Computed values

ordered Hg0.6Cd0.4Te (space group P3221) by r2SCAN+rVV10 => V/N 30.8 A^3/atom
Fe2Co3Ca3O12 (space group Ia-3d) by r2SCAN+U => formation energy from the elements -1.90 eV/atom
alpha-titanium(III) oxide by r2SCAN => theoretical density 4.63 g/cc, formation energy ΔEcp relative to the most competing phases -21 meV per atom, atomization energy per atom 6.74 eV/atom [lab value: density 4.574 g/cm³ (corundum, 298 K, X-ray diffraction), cohesive energy 6.666 eV per atom]
Ga2Ge7 (space group P63/mmc) by r2SCAN => theoretical density 5.31 g/cc, formation energy ΔEcp relative to the most competing phases 180 meV per atom, atomization energy per atom 3.47 eV/atom, total DOS at the Fermi energy 0.24 per eV per atom
PtIrMn2 (space group Cmmm) by r2SCAN => K0 192 GPa
Cs3Cd2VS6 (space group C2/c) by r2SCAN+rVV10 => net magnetization 0.00 μB/atom
Y8Ge (space group P-62m) by r2SCAN => net magnetization 0.00 μB/atom
CoSrSb2S5 (space group P21/m) by r2SCAN => net magnetization 0.00 μB/atom
MnCrVTi3C (space group F-43m) by r2SCAN => theoretical density 5.42 g/cc, formation energy ΔEcp relative to the most competing phases 74 meV per atom, atomization energy per atom 5.03 eV/atom, total DOS at the Fermi energy 0.57 per eV per atom
copper chromium disulfide (space group P63mc) by HSE06 => maximum on-site magnetic moment 2.83 μB, saturation magnetisation μ_0M_s 0.00 T, energy advantage of parallel spin alignment over the best alternative arrangement -2 meV per magnetic atom [lab value: CuCrS2 (R3m): ordered moment 2.37 μB (for Cr, by neutron diffraction)]
V2TaZrSe6 (space group P63) by r2SCAN+rVV10 => V/N 20.9 A^3/atom
Li3FeN2 (space group Ibam) by r2SCAN => V/N 9.2 A^3/atom
manganese monogermanide (space group P63/mmc) by r2SCAN => shear modulus G 43 GPa, Young modulus 111 GPa
Rh3PtTe8 (space group P-3m1) by r2SCAN => first-step sulfur uptake by weight of starting material 3.5 %
Rh5Ni2LaB2 (space group Cmmm), (131) surface plane by PBEsol => surface energy σ 1.90 J m-2
GeCF (space group P-3m1) by r2SCAN+rVV10 => theoretical density 4.46 g/cc, atomization energy per atom 4.94 eV/atom
NbGe3 (space group I4/mmm) by r2SCAN => theoretical density 7.34 g/cc, formation energy ΔEcp relative to the most competing phases 283 meV per atom, atomization energy per atom 4.48 eV/atom, total DOS at the Fermi energy 0.38 per eV per atom
Cr2SiOSe4 (space group Pmma) by r2SCAN+rVV10 => net magnetization 0.00 μB/atom
Cu4WO5 (space group C2) by r2SCAN => net magnetization 0.00 μB/atom
CrSr3F8 (space group Pmmm) by r2SCAN+U => maximum on-site magnetic moment 3.35 μB, saturation magnetisation μ_0M_s 0.00 T, energy advantage of parallel spin alignment over the best alternative arrangement -2 meV per magnetic atom
CoPd (space group Cmcm), (111) surface by r2SCAN => surface energy σ 1.73 J m-2
lithium hexafluoroantimonate (space group R-3) by r2SCAN+rVV10 => formation energy from the elements -2.78 eV/atom
IrCaO3F (space group Pbcn) by r2SCAN => theoretical density 6.74 g/cc, formation energy ΔEcp relative to the most competing phases 35 meV per atom, atomization energy per atom 5.19 eV/atom
CoYC (space group P4/mmm) by r2SCAN => formation energy from the elements -0.30 eV/atom
MoCrSc2N5 (space group P-1) by r2SCAN => formation energy from the elements -1.17 eV/atom
RuSiO5 (space group C2/c) by r2SCAN+rVV10 => calculated VBM–CBM gap 0.00 eV
titanyl nitrate (space group P21/c) by r2SCAN+rVV10 => net magnetization 0.00 μB/atom
Fe2Zn7O10 (space group R3m) by r2SCANh => maximum on-site magnetic moment 4.07 μB, saturation magnetisation μ_0M_s 0.00 T, energy advantage of parallel spin alignment over the best alternative arrangement -144 meV per magnetic atom
Ru2Cu2O5 (space group C2/m) by r2SCAN => theoretical density 6.16 g/cc, formation energy ΔEcp relative to the most competing phases 97 meV per atom, atomization energy per atom 4.71 eV/atom
Si3O4N2H2 (space group I-42m) by r2SCAN => shear modulus G 28 GPa, Young modulus 61 GPa
Al2InBS6 (space group P31) by HSE06 => calculated smallest direct band-gap energy Eg,dir 3.10 eV
Sn2Pd2Co2ScLi (space group P4mm) by r2SCAN => V/N 15.5 A^3/atom